Task: estimate the r2SCAN result for the (001) surface plane of cobalt selenide (Co5Se8) (No. 216) (4.8-Å-thick slab).
Answer: density of states N(E) averaged over approximately EF ± 0.2 eV 0.715 states/eV per atom

Measurements on BaMnO3 (P63/mmc) find an ordered moment of 1.31 μB (for Mn, 1.7 K, neutron powder diffraction).
Task: estimate the HSE06 result for barium manganite (BaMnO3) (No. 160).
Answer: calculated largest Eg near the Fermi energy 3.510 eV, calculated E_LUMO − E_HOMO 3.510 eV and largest local magnetic moment (spin contribution) 2.728 Bohr magnetons

Q: What does HSEsol give for Ag substituting for Au in Au (Fm-3m) (12.5% Ag)?
A: The density of states N(E) averaged over approximately EF ± 0.4 eV is 0.254 states/eV per atom.

Q: What does r2SCAN+rVV10 give for Ni3Cu4 (C2/m)?
A: The mean atomic volume is 11.1 Å³/atom.

Task: estimate the PBEsol result for a neutral As-on-In antisite (site 1 of 3) in In3Al3P5As (P1) (24-atom cell).
Answer: calculated E_LUMO − E_HOMO 0.107 eV

Task: estimate the r2SCAN result for a (110) film of Ta2NbRu2Cu (about 8 Å thick).
Answer: density of states N(E) averaged over approximately EF ± 0.2 eV 0.611 states/eV per atom

Q: What does HISS+SOC give for the (110) surface plane of Pb4SSe2Te (No. 123) (15.4-Å-thick slab)?
A: The calculated lowest direct bandgap is 0.289 eV.

Task: estimate the PBEsol+DMFT result for chromium nickel phosphide (CrNiP) (No. 189).
Answer: largest long-lived d-shell local moment in the paramagnetic state 1.128 Bohr magnetons and max. d-shell μ_inst 2.292 Bohr magnetons

Q: What does PBEsol give for the (010) surface of Nb2CoSi2 (C2/m) (3.7 Å film)?
A: The surface energy is 2.78 J/m2.

Q: What does HSE06 give for a neutral Sn-on-Te antisite (Sn(Te)) (site 4 of 4) in zirconium tin telluride (Zr3SnTe8) (No. 186) (pure-element reservoirs, 24-atom supercell) (remark: doubtful: it includes the strain energy of another functional's geometry)?
A: The formation energy E_f is 1.09 eV.

Q: What does vdW-DF2 give for tungsten molybdenum chromium nitride (W2MoCrN4) (No. 189)?
A: The density of states N(E) averaged over approximately EF ± 0.4 eV is 0.534 states/eV per atom, the electron spin polarization in an energy window around EF is 3.60 % and the largest local magnetic moment (spin contribution) is 0.320 Bohr magnetons.

Q: What does mBEEF give for the (10-10) surface plane of intermetallic La4AgZn2Al (No. 166) (6.1-Å-thick slab)?
A: The calculated band gap is 0.00 eV.

Task: estimate the HSE06 result for a (10-10) slab of rubidium vanadium bromide (RbVBr3) (ca. 13 Å thick, outermost rubidium exchanged for cesium) (remark: doubtful: this k-mesh is coarse for a metal).
Answer: conduction band minimum below the vacuum level 1.17 eV

Task: estimate the PBEsol result for a neutral Se vacancy (site 1 of 3) in Sc6SnSe5 (C2/m) (36-atom cell, from the pure elements).
Answer: formation energy E_f 3.74 eV

Q: What does PBEsol give for a neutral As-on-Pd antisite (As(Pd)) in Ba2Pd6GeAs (No. 166) (pure-element reservoirs, 30-atom supercell)?
A: The formation energy E_f is 0.51 eV.

Q: What does r2SCAN+SOC give for the (110) surface plane of intermetallic Ba6Mg2In (No. 69) (11.2-Å-thick slab)?
A: The density of states N(E) averaged over approximately EF ± 0.2 eV is 0.981 states/eV per atom.